DFT results

At the GGA-PBEsol level, Zr2Nb2C3 [C2/m, No. 12] shows a N(E) within ~0.2 eV of EF of 0.305 states/eV per atom. According to optPBE-vdW, FeB-type MnB [Pnma] (-1.5% uniaxial strain along [010]) has a N(E) within ~0.2 eV of EF of 0.629 states/eV per atom, a spin polarisation in the vicinity of the Fermi level of 32.97 % and a largest single-site spin moment (m_max) of 1.819 μ_B. According to HSE, ordered Si0.75Sn0.25 [Fm-3m, No. 225] has a N(E) within ~0.2 eV of EF of 0.558 states/eV per atom and an average Fermi velocity of 12.10 10⁵ m/s. According to GGA-PBEsol, CuPTe3 [Cmc21] has a N(E) within ~0.2 eV of EF of 0.183 states/eV per atom. According to AM05, SrNiS2O [Cmcm] has a N(E) within ~0.2 eV of EF of 0.587 states/eV per atom. At the r²SCAN+rVV10 level, WV2C [Cmcm, No. 63] shows a N(E) within ~0.2 eV of EF of 0.451 states/eV per atom. According to GGA-PBEsol, Fe2Co4Pd [R3m, No. 160] (remark: doubtful: the average over energy may be far from the value at the Fermi level itself, and can even change the other way) has a N(E) within ~0.2 eV of EF of 1.135 states/eV per atom. According to r²SCAN, B11 TiAg [P4/nmm, No. 129] has a N(E) within ~0.2 eV of EF of 0.492 states/eV per atom, a G_VRH of 46.59 GPa, a polycrystalline Young's modulus (Hill) of 123.1 GPa, a C11 of 215.9 GPa, a C12 of 39.47 GPa and a C13 of 91.07 GPa. At the BEEF-vdW level, MnCo3 [P63/mmc, No. 194] (-2% equibiaxial strain in (0001)) shows a N(E) within ~0.2 eV of EF of 1.535 states/eV per atom, a spin polarisation in the vicinity of the Fermi level of 48.15 % and a largest single-site spin moment (m_max) of 1.396 μ_B. When unstrained Co0.75Mn0.25 (alloy, Fm-3m) is measured, the ordered moment is 0.6 μB (for Co, average moment). According to BEEF-vdW, MoIr5 [Cmmm] has a N(E) within ~0.2 eV of EF of 0.754 states/eV per atom. At the GGA-PBEsol level, Cu6Ge [R-3m, No. 166] (P = 2 GPa) shows a N(E) within ~0.2 eV of EF of 0.286 states/eV per atom. According to vdW-DF2, Hf2InN [R3m, No. 160] has a N(E) within ~0.2 eV of EF of 0.418 states/eV per atom and an average Fermi velocity of 4.282 10⁵ m/s.